Calculated properties

Measurements on CdS (P63mc) find a volume of 25.12 Å³/atom (diffraction). Calculations on wurtzite CdS (P63mc) with DFT (PBE) yield an average volume per atom of 26.0 A^3/atom.

Experiment gives RbAu (Pm-3m) a volume of 34.64 Å³/atom (diffraction). Calculations on intermetallic RbAu (No. 225) with DFT (PBE) yield an average volume per atom of 45.3 A^3/atom.

With r2SCAN meta-GGA, we obtain for Cu2SnSiSe4 (No. 40) an average volume per atom of 25.2 A^3/atom.

With HSE06 hybrid DFT, we obtain for RbPb2AuO4 (P4mm) an average volume per atom of 27.5 A^3/atom.

With r2SCAN+rVV10, we obtain for Mn5Se2S3 (R-3m) an average volume per atom of 17.9 A^3/atom.

Experiment gives ZrRuSi (P-62m) a volume of 15.78 Å³/atom (diffraction). With DFT (PBE), we obtain for zirconium ruthenium silicide (ZrRuSi) (No. 189) an average volume per atom of 16.0 A^3/atom.

Calculations on barium manganese phosphide (BaMn3P3) (No. 25) with r2SCAN meta-GGA yield an average volume per atom of 21.1 A^3/atom.

Calculations on molybdenum beryllium boride (MoBeB) (No. 63) with r2SCAN meta-GGA yield an average volume per atom of 10.2 A^3/atom.

Calculations on cadmium beryllium chromium fluoride (CdBeCrF4) (No. 85) with r2SCAN+U yield an average volume per atom of 17.2 A^3/atom.

With r2SCAN meta-GGA, we obtain for silver gallium iodide (AgGaI4) (No. 63) an average volume per atom of 38.1 A^3/atom.

Calculations on Ti9Sn2B2S6 (No. 187) with DFT (PBE) yield an average volume per atom of 14.9 A^3/atom.

With r2SCAN+rVV10, we obtain for cesium niobium molybdenum sulfide (CsNbMo2S6) (No. 189) an average volume per atom of 24.2 A^3/atom.